Computed values

We ran r²SCAN on Na5Li4Ta3S12 [I-42m] and found that its shear modulus is 7.6 GPa and its Young's modulus is 21 GPa. When Na2CuAs [Cmcm] is calculated with r2SCAN+rVV10, the static dielectric constant is 15. When Sr4Zr3(CN2)10 [P21212] is calculated with r²SCAN, the formation energy is -0.8 eV per atom. When NaMgN [P4/nmm] is calculated with HSE06, the theoretical band gap is 1.7 eV. When BaCl2 [P-62m] is calculated with DD-r2SCANH with spin-orbit coupling, the excess of the least direct gap over the band gap by DD-r2SCANH is 0.00 eV. We ran r²SCAN on YCrS3 [Pnma] and found that its mean electron effective mass is 0.54 electron masses. We ran r²SCAN on ZrGeO4 [I41/amd] and found that its net magnetic moment is 0.0 μB per atom. When Sr3Pb5TeBr14 [Cm] is calculated with HSE06+D3, the theoretical band gap is 2.6 eV. When K5Te3 [I4/m] is calculated with HSE06, the theoretical least direct gap is 0.93 eV. When BaInPbH [P3m1] (element: Ba) is calculated with r²SCAN, the lowest frequency by r2SCAN among the optical phonons at the zone's centre and the waves that double the cell is 32 cm⁻¹. When AgLaOTe [P4/nmm] is calculated with r2SCAN with independent particles and r2SCAN's gap, the electronic permittivity by independent particles is 7.86 and the spread of the onset of absorption between polarisations is 0.59 eV. When CaZrN2 [R-3m] is calculated with DD-r2SCANH with spin-orbit coupling, the excess of the least direct gap over the band gap by DD-r2SCANH is 0.69 eV. When CsPd5CdS2 [P4/mmm] (wavelength: 633, thickness: 10) is calculated with PBEsol, for the best-conducting or the mean polarisation, the energy of the lowest plasmon for the best-conducting or the mean polarisation is 17.75 eV. When Y2Zn17 [R-3m] is calculated with PBEsol, Reuss's bound at 300 K, the Reuss bulk modulus at 300 K by PBEsol is 89.1 GPa. We ran r2SCAN+rVV10 on Rb2H(OH) [Cm] (gap: HSE06, wavelength: 589, thickness: 500) and found that its theoretical Kane energy of the transition across the least direct gap is 2.23 eV. When Nb2V3Ga [Cm] is calculated with r²SCAN, the formation energy is -0.2 eV per atom. When ordered Ta0.75Nb0.25C [R-3m] is calculated with PBEsol, the phonon-limited resistivity at 300 K along the best direction is 17.08 μΩ cm, the ratio of the highest to the lowest resistivity by direction is 1.08 and the resistivity at 300 K of a square wire 8 nm wide is 26.4 μΩ cm. When zinc-blende CdTe [F-43m] is calculated with HSE06, the theoretical least direct gap is 1.49 eV, the density is 5.61 g/cm³ and the energy above competing phases is -356 meV/atom. Experiment gives it a band gap of 1.5 eV (zinc blende) and a density of 5.85 g/cm³ (cubic). When Lu2NbRu2Os [P4/mmm] is calculated with r²SCAN, the volume is 17 Å³ per atom. We ran r²SCAN on LiTiPt2 [I4/mmm] and found that its volume is 14 Å³ per atom. We ran HSE06+D3 on Na9H4F5 [P2/m] and found that its theoretical band gap is 5.5 eV. We ran r²SCAN on GeSi4Te2 [R-3m] and found that its net magnetic moment is 0.0 μB per atom. We ran r2SCAN+rVV10 on CsTaTe3 [C222_1] and found that its plasmonic quality −ε1/ε2 at 633 nm is 0.00, its reflectance at 633 nm is 39 %, its transmittance of daylight through a film 10 nm thick is 48 % and its contrast of the reflectance between polarisations at 633 nm is 21 points. We ran rev-vdW-DF2 on Y2PI2 [P-3m1] and found that its formation energy is -1.6 eV per atom. When Na2HgSnS4 [I-4] is calculated with r2SCAN+rVV10, the net magnetic moment is 0.0 μB per atom. We ran DD-r2SCANH with spin-orbit coupling on β-TaON [P2_1/c] and found that its theoretical band gap is 3.2 eV. Experimentally, it has a band gap of 2.4 eV (powder, diffuse reflectance). When A15 Mo3Re is calculated with PBEsol, the logarithmic mean energy of the phonons that couple is 18.3 meV, the London penetration depth without defects is 52 nm, the coherence length without defects is 44 nm, the spread of the superconducting gap over the Fermi surface is 28 % and the product of λ and the phonons' mean square energy is 319 meV². When TlSnPTe [Cmc2_1] is calculated with r2SCAN+rVV10, the formation energy is -0.1 eV per atom. We ran r²SCAN on ThCoIn5 [P4/mmm] and found that its width of the hyperbolic range of photon energy is 0.00 eV, its chroma C* is 4, its lightness L* is 84, its redness a* is -3, its yellowness b* is 2 and its least plasma energy over polarisations is 2.46 eV. When SrPtH4 [P4/mmm] is calculated with HSE06, the theoretical least direct gap is 1.05 eV. We ran HSE06 on NaAlSi3O8 [Pc] and found that its theoretical least direct gap is 6.94 eV. We ran PBE on Pd2TeI2 [P-6m2] and found that its formation energy is -0.3 eV per atom.